At the HSE06+D3 level, Tl₂AgSeBr (space group Pnma, No. 62) shows a computed E_gap of 1.48 eV.
At the DFT (r2SCAN) level, cubic antiperovskite Ca₃SiO shows a computed E_gap of 0.18 eV. In the lab, Ca3SiO (Pnma) shows a band gap of 0.87 eV (powder, diffuse reflectance).
At the hybrid DFT (HSE06) level, K₂SrBr₄ (space group I-42d, No. 122) shows a computed E_gap of 5.43 eV.
According to DFT (r2SCAN), MnCo₄ZnGe₂ (space group P4/mmm, No. 123) has a computed E_gap of 0.00 eV.
At the hybrid DFT (HSE06) level, YTaON2 (space group Cc) shows a computed E_gap of 3.26 eV. Experimentally, YTaON2 (alloy, Pnma) has a band gap of 2.1 eV (diffuse reflectance).
According to hybrid DFT (HSE06), Ge₂As₂S (space group Cc, No. 9) has a computed E_gap of 1.51 eV.
At the r²SCAN+rVV10 level, KSrSb (space group Pnma) shows a computed E_gap of 1.94 eV.
According to hybrid DFT (HSE06), BaIn2O4 (space group P21/m) has a computed E_gap of 3.71 eV. Experiment gives BaIn2O4 (monoclinic, P21/c) a band gap of 2.8 eV (powder, diffuse reflectance).